Computed values

In experiments on CuCrO2 (R-3m) at ambient pressure, the ordered moment is 2.8 μB (single crystal, for Cr, 5 K, neutron diffraction).
Q: What does DFT-PBEsol give for CuCrO2 (C2/m) (10 GPa)?
A: The maximum atom-resolved spin moment is 2.531 μB.

Q: What does DFT-PBE give for LuTiCo11 (Imm2)?
A: The maximum atom-resolved spin moment is 1.640 μB.

Task: estimate the PBE+U result for KCrMnO4 (Pnma).
Answer: maximum atom-resolved spin moment 3.570 μB

Q: What does DFT-PBEsol give for HfMoTi2O8 (Pmmm)?
A: The maximum atom-resolved spin moment is 1.451 μB.

Task: estimate the DFT-PBE result for filled skutterudite EuOs4Sb12 ([111] axis strained uniaxially by +3%).
Answer: maximum atom-resolved spin moment 6.809 μB, E_strain 6.971 meV per atom and uniaxial stress σ (positive in tension) 3.127 GPa

Q: What does PBE+D3(BJ) give for TiReS3Se (P3m1)?
A: The maximum atom-resolved spin moment is 0.260 μB.

Q: What does PBE+U give for BaMn3O7 (Pmmn)?
A: The maximum atom-resolved spin moment is 3.020 μB.

When MnWO4 (P2/c) is measured, the ordered moment is 4.6 μB (for Mn, at a low temperature, by neutron powder diffraction, on a polycrystal).
Q: What does hybrid DFT (HSE06) give for MnWO4 (P2/c) (spins alternating (100) planes)?
A: The maximum atom-resolved spin moment is 4.481 μB.